Computed values

We ran SCAN+rVV10 on a free-standing 2D crystal of TaW2S4Se2 (No. 8) (2 layers) (remark: doubtful) and found that its work function Φ is 5.5 eV. When Rh15Ir2Pt19 (No. 8) (middle pair) is calculated with HSE, the electronic DOS in a window of about ±0.4 eV centered on the Fermi energy is 1.123 states/eV per atom. We ran r²SCAN on cubic Zr3N4 and found that its unit-cell parameter a is 6.776 angstrom. When Zr3N4 (I-43d) is measured, a = 6.74 Å (cubic (c-Zr3N4)). We ran HSE on a Nb substitutional on Si (site 2 of 2) in alpha-Si3N4 (1 in 24) (remark: doubtful: the cell isn't fully relaxed) and found that its calculated max. energy gap near EF is 2.591 eV, its calculated E_LUMO − E_HOMO is 1.673 eV, its total spin magnetic moment of the cell is 1 μB and its highest spin magnetic moment among all atomic sites is 0.479 μB. Experimentally, undoped Si3N4 (P31c) has an optical gap of 5.6 eV (powder, diffuse reflectance edge).